{"compound": "Ti2PtAl3", "space_group": "P3m1", "method": "HSE", "calculated bandgap [eV]": 0.00}
{"compound": "Ba2CN2BrCl", "space_group": "Cm", "method": "r²SCAN", "conduction-band effective mass [m0]": 0.47}
{"compound": "γ′-GaSe", "system": "ε_biax = -4.5% in the (0001) plane", "method": "r2SCAN+D3(BJ)", "V/N [Å³ per atom]": 22.9, "measured": "unstrained GaSe (P63/mmc): volume = 24.24 Å³/atom (diffraction)"}
{"compound": "BiP2SeY4", "space_group": "P2/m", "method": "r2SCAN+D3(BJ)", "DOS near EF (about ±0.2 eV) [states/eV per atom]": 0.258}
{"compound": "CdNbNi", "space_group": "F-43m", "method": "r²SCAN", "V/N [Å³ per atom]": 17.6}
{"compound": "BGa3Ti2", "space_group": "Imm2", "method": "AM05", "calculated bandgap [eV]": 0.00}
{"compound": "zinc blende GaN", "space_group": "F-43m", "system": "strained +1.5% in shear between [110] and [001]", "method": "r²SCAN", "remark": "without LO-TO splitting", "highest-frequency Γ mode without LO–TO splitting [1/cm]": 551, "measured": "unstrained GaN (F-43m): highest zone-centre phonon = 552 cm⁻¹"}
{"compound": "AlInSe3", "space_group": "C2/m", "system": "under 6 GPa", "method": "HSE06+D3(BJ)", "calculated Eg (direct) [eV]": 1.355}
{"compound": "BInSb2", "space_group": "P-4m2", "method": "r²SCAN", "DOS near EF (about ±0.2 eV) [states/eV per atom]": 0.076}
{"compound": "AlBiN4Sc2", "space_group": "Pmmm", "method": "HSE", "remark": "without LO-TO splitting", "highest-frequency Γ mode without LO–TO splitting [1/cm]": 627}
{"compound": "Zr2O", "space_group": "P-3m1", "method": "HSE", "remark": "without LO-TO splitting", "highest-frequency Γ mode without LO–TO splitting [1/cm]": 419}
{"compound": "C14 Be2W", "space_group": "P63/mmc", "method": "r²SCAN", "intrinsic resistivity at 300 K [uOhm cm]": 34.7}